Q: What does r2SCAN meta-GGA give for SrCdBiH (space group R-3m, rhombohedral)?
A: The calculated electronic band gap is 0.15 eV.

Q: What does r2SCAN meta-GGA give for LiMo2Al5 (space group P4/mmm, tetragonal)?
A: The ω_max(Γ) without LO-TO splitting is 519 cm⁻¹, the min. optical phonon freq. is 153 cm⁻¹ and the rms vibrational wavenumber is 304 cm⁻¹.

Task: estimate the r2SCAN+D4 result for CdCl2 (space group R-3m, rhombohedral).
Answer: cell volume per atom 25.1 Å^3/atom
When CdCl2 (R-3m) is measured, the volume is 24.94 Å³/atom (diffraction).

Task: estimate the linear response in PBEsol result for RbAgPb3 (space group I4mm, tetragonal).
Answer: electron-phonon coupling constant λ 0.62

Q: What does an independent-particle absorption spectrum (r2SCAN+rVV10, shifted to HSE06's gap) give for RbNbB6O12 (space group R-3c, rhombohedral) (gap: HSE06, wavelength: 196, thickness: 500)?
A: The calculated blueshift of the optical absorption onset from the electronic band gap is 0.01 eV, the refractive index n (λ = 196 nm) is 2.64 and the birefringence Δn at 196 nm is 0.325.

Task: estimate the r2SCAN meta-GGA result for TiNbSbO6 (space group P21/c, monoclinic).
Answer: calculated Kane energy E_P of the lowest direct interband transition 0.00 eV

Q: What does DD-RSH-CAM with spin-orbit coupling give for NaLaSe2 (space group R-3m, rhombohedral)?
A: The calculated electronic band gap is 3.27 eV.

Task: estimate the r2SCAN+rVV10 result for K2NaBi (space group Fm-3m).
Answer: formation energy per atom -0.40 eV/atom

Q: What does r2SCAN meta-GGA give for Ca2Y7As6 (space group P-3m1, trigonal)?
A: The cell volume per atom is 28.6 Å^3/atom.

Q: What does r2SCAN meta-GGA give for Na13Y3C2P2 (space group P4/mmm)?
A: The calculated electronic band gap is 0.00 eV.

Task: estimate the r2SCAN+rVV10 result for TlCa2AsTe4 (space group Cmmm, orthorhombic).
Answer: magnetic moment per atom 0.00 μ_B/atom

Q: What does r2SCAN+rVV10 give for PdBi (space group P63/mmc, hexagonal)?
A: The calculated electronic band gap is 0.00 eV.
As measured, PdBi (orthorhombic, Cmc21) has a band gap of 0 eV (a metal, no gap).

Task: estimate the r2SCAN meta-GGA result for Li3TmCuO4 (space group Pmm2, orthorhombic).
Answer: volumetric mass density 5.42 g/cc, formation energy ΔE_cp relative to the most competing phases 86 meV atom⁻¹ and total DOS at the Fermi energy 0.08 per eV per atom

Q: What does DFT (PBEsol) give for Sc2TiN3 (space group P-3m1, trigonal) (wavelength: 633, thickness: 10)?
A: The CIE 1976 colour parameter b* is 0.00, the CIELAB chroma C*_ab is 6, the fraction of incident solar radiation absorbed by a flat surface is 56 %, the T_vis (daylight, 10 nm thick film) is 62 %, the hyperbolic bandwidth is 0.16 eV and the polarization contrast in reflectance at 633 nm is 1 points.

Task: estimate the isotropic Eliashberg theory in PBEsol result for TiNbIn (space group P63/mmc, hexagonal).
Answer: superconducting critical temperature T_c from the isotropic Eliashberg equations 0.0 K

Task: estimate the r2SCAN+rVV10 result for PdAsP (space group C2, monoclinic).
Answer: magnetic moment per atom 0.00 μ_B/atom

Task: estimate the anisotropic Eliashberg theory in PBEsol result for La5Mg (space group Cmmm, orthorhombic).
Answer: anisotropic Eliashberg T_c 7.8 K

Q: What does r2SCAN+rVV10 give for La6Ge2I5Br2 (space group C2/m, monoclinic)?
A: The volumetric mass density is 5.31 g/cc, the formation energy ΔE_cp relative to the most competing phases is 23 meV atom⁻¹, the cohesion energy is 4.53 eV/atom and the total DOS at the Fermi energy is 0.34 per eV per atom.

Task: estimate the HSE06 hybrid DFT result for Rb2AgSbCl6 (space group Fm-3m).
Answer: calculated electronic band gap 2.24 eV

Q: What does r2SCAN meta-GGA give for Li4H3F (space group P3m1, trigonal)?
A: The highest piezoelectric coupling k² for thickness-longitudinal vibration is 33.6 %, the maximum longitudinal piezoelectric coefficient d_33 is 61.1 pC/N, the maximum longitudinal piezoelectric constant e_33 is 1.06 C/m2, the maximum effective transverse piezoelectric coefficient e31,f is 1.18 C/m2, the g_33,max is 417.4 mV m/N and the maximum energy harvesting figure of merit e31,f²/ε is 15.6 GPa.

Task: estimate the r2SCAN+rVV10 result for Al2TeO6 (space group P-31m).
Answer: volumetric mass density 5.56 g/cc, formation energy ΔE_cp relative to the most competing phases 85 meV atom⁻¹ and cohesion energy 5.38 eV/atom

Task: estimate the r2SCAN+rVV10 result for InCrS2 (space group Cm, monoclinic).
Answer: formation energy per atom -0.80 eV/atom

Q: What does DFT (PBEsol) give for LiSnSb (space group F-43m, cubic)?
A: The formation energy per atom is -0.23 eV/atom.

Q: What does phonons alone in r2SCAN, at 300 K give for NbAlB4 (space group P6/mmm, hexagonal)?
A: The r2SCAN electron mean free path at room temperature is 24.5 nm.

Task: estimate the DD-RSH-CAM with spin-orbit coupling result for Cs2AgAlP2 (space group Ibam, orthorhombic).
Answer: calculated DD-RSH-CAM minimum direct gap minus fundamental gap 0.10 eV

Q: What does r2SCAN meta-GGA give for Tl2PbSe3 (space group I4/mmm, tetragonal)?
A: The volumetric mass density is 8.37 g/cc, the formation energy ΔE_cp relative to the most competing phases is 39 meV atom⁻¹, the cohesion energy is 2.87 eV/atom and the total DOS at the Fermi energy is 0.37 per eV per atom.

Task: estimate the r2SCAN meta-GGA result for V2HO (space group R-3m, rhombohedral) (non-spin-polarized).
Answer: cell volume per atom 8.0 Å^3/atom

Q: What does a calculation of effective masses (r2SCAN on HSE06's structure, without spin-orbit coupling) give for ZrCuSiAs-type LaZnAsO?
A: The depth of the highest opposite-spin valence state below the valence band maximum is 0.00 eV and the larger of mean m_e* and mean m_h* at the r²SCAN level is 0.44 m_0.

Q: What does r2SCAN meta-GGA give for rock-salt CsF (space group Fm-3m, cubic) (gap: own, wavelength: 589, thickness: 500)?
A: The birefringence Δn at 589 nm is 0.000 and the Abbe no. is 61.0.

Q: What does r2SCAN meta-GGA give for Ti2GaN (space group P63/mmc)?
A: The spin polarization of the current (negative for minority spin) is 0.0 %, the lowest intraband plasma frequency over all polarization directions is 3.77 eV, the plasma frequency maximized over polarization directions is 3.84 eV, the resistivity × mean free path (ρλ) is 15.3 10⁻¹⁶ Ω m², the ρ_0λ along the optimal transport axis is 13.9 10⁻¹⁶ Ω m² and the resistivity scaling figure of merit ρ_0 × λ (worst axis) is 16.1 10⁻¹⁶ Ω m².

Q: What does r2SCAN+rVV10 give for LaCuGeTe2Se (space group Cmcm, orthorhombic)?
A: The formation energy per atom is -0.87 eV/atom.

Q: What does DD-r2SCANH with spin-orbit coupling give for rhombohedral PbZrO3 (space group R3c, rhombohedral)?
A: The E_g^dir − E_g (DD-r2SCANH) is 0.00 eV.